First-principles data

* cristobalite-like boron phosphate, +2.25% biaxial strain in the (001) plane: AM05 average volume per atom 11 Å³ per atom; vs experiment: unstrained BPO4 (I-4): volume = 10.38 Å³/atom (diffraction)
* TiVO4 (titanium vanadium oxide) (I-4m2): PBE density of states within about 0.2 eV of the Fermi energy 0.547 states/eV per atom, spin polarization P close to the Fermi level 95.33 %, largest single-site spin moment (m_max) 0.792 μB